DFT results

Li3Ni3OF7 (R3m) | PBE+U | net magnetic moment μ: 0.43 μ_B/atom
tetragonal Ca2SrF6 (I4/mmm) | GW (G0W0@PBEsol) | calculated smallest direct gap: 10.54 eV
hexagonal Mo2WReS8 (P-6m2) | GFN1-xTB (tight binding) (remark: doubtful: it relaxed to a cell whose proportions differ from the given one's by over 8%) | C33: 82.00 GPa | C44: 5.98 GPa
cubic Cu4YLi (F-43m), [110] axis strained uniaxially by -1.5% | DFT-r2SCAN | average DOS within approximately ±0.2 eV of the Fermi level: 0.577 states/eV per atom
hexagonal Yb (P63/mmc) | DFT-PBEsol (remark: doubtful: it includes the strain energy of another functional's geometry) | total energy with respect to the body-centered cubic phase: 9.32 meV/atom
rhombohedral WNbAgO6 (R3) | DFT-PBE | heat of formation: -1.97 eV/atom
rhombohedral In4PAsSb2 (R3m), under biaxial strain of +2% in the (0001) plane | DFT-PBEsol | length of lattice vector a: 4.508 Å | unit-cell parameter c: 42.94 Å | ρ: 5.331 g/cm^3 | mean nearest-neighbour distance: 2.671 Å | shortest In nearest-neighbour distance: 2.552 Å | first-shell In bond distance (max.): 2.827 Å
rhombohedral Mo2Hf2N3 (R3m) | DFT-PBEsol | heat of formation: -0.71 eV/atom
cubic InAgLi2 (F-43m) | DFT (LDA) | compression modulus: 59 GPa
monoclinic MoPAs (Cm), +2.4% [100] uniaxial strain, lateral dimensions fixed | rSCAN | average DOS within approximately ±0.2 eV of the Fermi level: 0.285 states/eV per atom
monoclinic Zn3CdSTe3 (Pm), under biaxial strain of -1% in the (001) plane | DFT-PBE | length of lattice vector a: 10.18 Å | b: 4.272 Å | unit-cell parameter c: 10.40 Å | ρ: 5.319 g/cm^3 | mean nearest-neighbour distance: 2.556 Å | shortest Te nearest-neighbour distance: 2.638 Å
tetragonal VSr2ScO6 (P4/mmm) | DFT-PBE | average DOS within approximately ±0.2 eV of the Fermi level: 0.120 states/eV per atom
zinc-blende AlSb, under biaxial strain of +1% in the (001) plane | SCAN | hole effective mass (harmonic mean over directions): 0.181 m0 | energy relative to the unstrained structure: 1.578 meV/atom | mean in-plane stress (negative in compression): 0.856 GPa; vs experimental value: unstrained AlSb (zincblende, F-43m): hole mass = 0.4 m_e (300 K)
tetragonal ZrPbO2Se (P4/mmm), under an applied pressure of 10 GPa | DFT-PBEsol (remark: doubtful: the cell may not be fully relaxed) | hole effective mass (harmonic mean over directions): 0.160 m0
BaFCl (F-43m) | PET-MAD-S 1.6 (machine-learned potential) | average volume per atom: 27.2 Å³/atom; vs experimental value: BaFCl (P4/nmm): volume = 23.25 Å³/atom (diffraction)
monoclinic NbTaLi2O6 (C2/m), +2.4% [100] uniaxial strain, lateral dimensions fixed | DFT-PBEsol (remark: doubtful) | hole effective mass (harmonic mean over directions): 1.587 m0
BaCaF2Br2 (R3m) | SevenNet-l3i5 (machine-learned potential) | average volume per atom: 27.5 Å³/atom
cubic BiMg2 (Fm-3m) | DFT-PBE | ρ: 4.710 g/cm^3 | mean nearest-neighbour distance: 3.090 Å | length of lattice vector a: 7.135 Å | Bi-site bond length averaged over the 8 nearest neighbours: 3.090 Å
tetragonal RuTiBa2O6 (P4/mmm), under biaxial strain of +1.5% in the (100) plane | DFT-PBE | calculated E_g: 0.00 eV
hexagonal In2CdGeO6 (P-6m2), lattice parameters set to CuIn2GeO6 values | DFT (LDA) | average DOS within approximately ±0.2 eV of the Fermi level: 0.068 states/eV per atom
orthorhombic Ge2SeTe (Pmn21) | HSE06@PBE | calculated smallest direct gap: 0.976 eV
monoclinic Si3Ge3N8 (Pm), under biaxial strain of -1.2% in the (001) plane | PET-OMat-S (machine-learned potential) | average volume per atom: 11.4 Å³/atom
WS2, two-dimensional (2D) nanosheet | DFT-HSE06 | calculated smallest direct gap: 2.281 eV
cubic Ag (Fm-3m) | DFT-PBEsol | C44: 53.21 GPa; vs experimental value: C44 = 46 GPa (cubic, single crystal, 298 K)